First-principles data

Q: What does PET-OMat-S (machine-learned potential) give for BeGeP<sub>2</sub> (space group I-42d, No. 122) (+1.5% uniaxial strain along [001])?
A: The lowest optical phonon at the zone centre (negative if imaginary) is 137.5 cm⁻¹.

Task: estimate the LDA result for ε-Cu3Sn (space group Pmmn).
Answer: volume 13 Å³ per atom
When it is measured, the volume is 14.05 Å³/atom (diffraction).

Task: estimate the PBEsol result for ordered Sn<sub>0.4</sub>Ge<sub>0.6</sub>Se<sub>0.4</sub>Te<sub>0.6</sub> (space group Cm, No. 8) (-3% biaxial strain in the (001) plane).
Answer: volume 26 Å³ per atom

Q: What does PBE give for β-Si<sub>3</sub>N<sub>4</sub> (+2.25% shear strain between [11-20] and [1-100])?
A: The hole mass (harmonic mean over directions) is 1.039 m_e, the energy relative to the unstrained cell is 1.839 meV/atom and the shear stress is 2.482 GPa.

Task: estimate the PBE+D3(BJ) result for GeF<sub>4</sub> (space group I4/mmm, No. 139) (remark: without LO-TO splitting).
Answer: highest zone-center phonon 761 cm⁻¹

Q: What does PBE+D3 give for ordered In<sub>0.25</sub>Ga<sub>0.75</sub>Se (space group Cm, No. 8) (+1.5% uniaxial strain along [100])?
A: The electron effective mass is 0.11 electron masses.

Q: What does PBE give for ordered Mg<sub>0.25</sub>Cd<sub>0.25</sub>Zn<sub>0.5</sub>Te (space group P3m1, No. 156)?
A: The electron effective mass is 0.09 electron masses.

Q: What does PET-MAD-S 1.6 (machine-learned potential) give for ordered W<sub>0.6</sub>Mo<sub>0.4</sub> (space group Fmmm, No. 69) (-3% biaxial strain in the (001) plane, other dimensions held)?
A: The energy relative to the unstrained cell is 46.37 meV/atom and the mean in-plane stress, positive in tension is -16.46 GPa.